Formula  Space group  System  Theory  Remark  Average volume per atom [Å³/atom]  observed
TiAl2  Cmmm  -  EAM (force field)  -  17  volume = 16.09 Å³/atom (diffraction)
Au5Ta  Amm2, No. 38  -  DFT (PBEsol)  -  17  -
GaVZr  P4/nmm, No. 129  -  PET-OMAD-S (machine-learned potential)  -  17  -
Ba2SrV2O8  R-3m  -  revPBE0  -  16  -
Pb4ZnS3Se2  I4mm  -  PET-MAD-S 1.6 (machine-learned potential)  -  26  -
cubic perovskite F3KMg  -  -  OFR2  -  12  volume = 12.67 Å³/atom (diffraction)
CdCu3O6Zn2  P3m1, No. 156  -  DFT (PBEsol)  doubtful  12  -
Ga2S2Te  I41md, No. 109  -3% uniaxial strain along [100]  WC  -  25  -
MgSc2Ta  Cmmm, No. 65  -  r2SCAN meta-GGA  -  22  -
Ba2SrCaTe4  Cmmm  -  r²SCAN+D3(BJ)  -  39  -
Cl3IInNaRb2  Pm, No. 6  -  DFT (PBEsol)  -  34  -
CuO6V2  P-1, No. 2  -  HSE06 hybrid DFT  -  13  -